## rhombohedral BVCSi [R3m]
r2SCAN+rVV10 results
theoretical band gap: 0.00 eV

## cubic barium metatitanate [Pm-3m]
GLLB-SC results
theoretical band gap: 3.77 eV
measured: band gap 3.41 eV (thermal gap from high-temperature equilibrium conductivity (above 600 C), conductivity minimum vs PO2)

## hexagonal ordered InGa0.5Al0.5S3 [P-6m2]
HSE06@PBE results
theoretical band gap: 1.19 eV

## CuAg2Sn [Fm-3m], on the lattice of LiAg2Sn
revTPSS results
theoretical band gap: 0.00 eV

## orthorhombic Cd2SnMgO4 [Pmm2], biaxially strained by -1.6% in the (001) plane
DFT-PBE results
theoretical band gap: 0.87 eV

## tetragonal strontium metaniobate (SrNb2O6) [P4/mmm], ε_biax = +2.25% in the (001) plane, all other strains zero
HSE06@PBE results
theoretical band gap: 3.37 eV
measured: unstrained SrNb2O6 (P21/c): band gap 4.18 eV (powder, UV-vis diffuse reflectance absorption edge)

## tetragonal Ga6Sb5Bi [P-4m2]
DFT (r2SCAN) results
remark: doubtful: so small a gap may close between the k-points
theoretical band gap: 0.04 eV

## trigonal ordered GaTe0.25Se0.75 [P3m1]
r2SCAN+rVV10 results
theoretical band gap: 0.82 eV

## monoclinic ordered Sn0.75Ge0.25O2 [P2/m]
hybrid DFT (HSE06) results
theoretical band gap: 2.37 eV

## hexagonal Sn2CGe [P6_3mc], ε_biax = +2% in the (0001) plane, all other strains zero
DFT-PBEsol results
theoretical band gap: 0.00 eV

## monoclinic RbTlBi2O4 [C2]
HSE06@PBE results
theoretical band gap: 2.96 eV

## cubic ordered Mg2Ge0.5Si0.5O4 [F-43m], in the unit cell of Mg4SnSiO8
AM05 results
theoretical band gap: 3.38 eV